Calculated properties

- C15 Laves phase TaV2: r²SCAN+rVV10 bulk modulus 212 GPa; vs observed: bulk modulus 194 GPa (resonant ultrasound spectroscopy)
- F28H8K10LiN2RhZn6 in No. 1: hybrid DFT (HSE06) calculated band gap 4.52 eV
- NbO3Ra in No. 194: hybrid DFT (HSE06) volume 15.0 Å³/atom
- La2LiO3 in No. 71: DFT (PBEsol) density 6.60 g/cm³, energy above competing phases 0 meV/atom, states at Fermi level 0.23 per eV per atom
- Be3SiTi2 in No. 166: DFT (r2SCAN) net moment 0.00 μB/atom
- Cs2Pt in Pn-3m: r²SCAN+rVV10 energy of formation 0.26 eV/atom
- AlBeSr2 in No. 160: r²SCAN+rVV10 (remark: the magnetic order is undecided) largest atomic moment 0.10 μB, magnetisation 0.05 T, size of the spin polarisation at Fermi level 8 %
- Cu3NaSe4Ti in No. 8: strained cells' stresses (r²SCAN) longitudinal modulus, as AMSET was given it 70 GPa